Computed values

At the PET-OMat-S (machine-learned potential) level, NaBaAgHfS4 [I-4] shows a V/N of 26.4 Å^3/atom.

According to HISS, Nb3Zr2W3 [No. 71] has a V/N of 18.1 Å^3/atom.

According to LAK, Sr2YFeO6 [No. 225] has a V/N of 13.3 Å^3/atom.

According to DFT (PBEsol), Sc2IrCoGa4 [No. 38] (biaxial ε_∥ = +2%, (001) plane) has a V/N of 16.1 Å^3/atom.

According to DFT (PBEsol), PbB2ZrO6 [No. 148] (under 4 GPa pressure) has a V/N of 11.8 Å^3/atom.

At the DFT (PBEsol) level, AlGeTaO6 [No. 102] (under uniaxial strain of +3% in the [001] direction) shows a V/N of 10.1 Å^3/atom.

According to GFN1-xTB (tight binding), Ga4NPAs2 [P-4m2] has a V/N of 20.4 Å^3/atom.

Experimentally, ZrO2 (P21/c) has a volume of 11.74 Å³/atom (diffraction). At the DFT (PBEsol) level, ZrO2 [Pbcn] shows a V/N of 12.2 Å^3/atom.

At the DFT (PBEsol) level, Au5ScS4 [No. 2] shows a V/N of 20.4 Å^3/atom.

At the HISS level, Pd2NiSn4 [No. 166] (under uniaxial strain of +4.5% in the [1-100] direction) shows a V/N of 20.0 Å^3/atom.

In experiments on C18H10F6 (P-1) at ambient pressure, the volume is 10.45 Å³/atom (183 K, diffraction). At the r2SCAN+D3(BJ) level, C18H10F6 [No. 2] (under 2 GPa pressure) shows a V/N of 8.9 Å^3/atom.

At the DFT-LDA level, AlGeP [No. 156] shows a V/N of 20.9 Å^3/atom.